Simulation summary

tetragonal InLiBr₄ in #112 by r2SCAN+rVV10 => average volume per atom 31.2 Å3/atom
rhombohedral Hf₃C₂ in #166 by DFT (r2SCAN) => average volume per atom 14.9 Å3/atom
Ag2Au5Ga in Pbam by DFT (r2SCAN) => average volume per atom 17.3 Å3/atom
FeRhSn4 in I422 by DFT (r2SCAN) => average volume per atom 19.7 Å3/atom
NiRuZnGa in Pmmm by DFT (r2SCAN) => average volume per atom 12.7 Å3/atom
tetragonal Sn₃Ir₄Ba₂Sb in #115 by DFT (r2SCAN) => average volume per atom 23.2 Å3/atom
orthorhombic Al₇Fe₅Y in #44 by DFT (r2SCAN) => average volume per atom 14.5 Å3/atom
triclinic C₁₀H₉ClN₂O₆ in #2 by r2SCAN+rVV10 => average volume per atom 10.3 Å3/atom
orthorhombic HfCa₇N₆ in #72 by DFT (r2SCAN) => average volume per atom 17.2 Å3/atom
hexagonal SnZrHf in #189 by DFT (r2SCAN) => average volume per atom 22.6 Å3/atom
triclinic GaAuTe₃ in #2 by r2SCAN+rVV10 => average volume per atom 30.0 Å3/atom
tetragonal InZr₂Sc in #139 by DFT (r2SCAN) => average volume per atom 22.5 Å3/atom
In2I2Br in P1 by r2SCAN+rVV10 => average volume per atom 40.1 Å3/atom
tetragonal Zn₃PtLa₂Ge₄ in #115 by DFT (r2SCAN) => average volume per atom 19.6 Å3/atom
Hf2TiFe in Imm2 by DFT (r2SCAN) => average volume per atom 17.7 Å3/atom
Ba2OAtF in C2/m by r2SCAN+rVV10 => average volume per atom 29.1 Å3/atom
tetragonal Zn₄Ag₄Mg in #139 by DFT (r2SCAN) => average volume per atom 15.9 Å3/atom
TaFeNiIr in Pmmm by DFT (r2SCAN) => average volume per atom 13.3 Å3/atom
Mn4GaC2 in Cmcm by DFT (r2SCAN) => average volume per atom 10.9 Å3/atom
tetragonal CoNb₄P in #124 by DFT (r2SCAN) => average volume per atom 15.6 Å3/atom; vs measured: volume = 15.58 Å³/atom (diffraction)
hexagonal NiHf₅Sb₃ in #193 by DFT (r2SCAN) => average volume per atom 20.0 Å3/atom
orthorhombic Ag₅PtSc₆ in #71 by DFT (r2SCAN) => average volume per atom 19.5 Å3/atom
orthorhombic In₄RhMg in #51 by DFT (r2SCAN) => average volume per atom 22.1 Å3/atom
triclinic RhSi₄P₄ in #1 by DFT (r2SCAN) => average volume per atom 17.0 Å3/atom
triclinic PuCd₂RbCl₈ in #2 by r2SCAN+rVV10 => average volume per atom 29.1 Å3/atom
orthorhombic Ru₄Nb₃Zr in #47 by DFT (r2SCAN) => average volume per atom 16.2 Å3/atom
triclinic BiClF₈ in #2 by r2SCAN+rVV10 => average volume per atom 14.4 Å3/atom; vs measured: volume = 15.43 Å³/atom (diffraction)
monoclinic BiPbNa₂Cl₈ in #10 by r2SCAN+rVV10 => average volume per atom 27.6 Å3/atom
tetragonal In₂Ag₂Sr in #139 by DFT (r2SCAN) => average volume per atom 25.9 Å3/atom
monoclinic Cu₂Sr₃Ge₄ in #12 by DFT (r2SCAN) => average volume per atom 23.8 Å3/atom
trigonal CoNaS₂ in #164 by DFT (r2SCAN) => average volume per atom 16.1 Å3/atom
tetragonal RuCs₃F₇ in #127 by DFT (r2SCAN) => average volume per atom 20.5 Å3/atom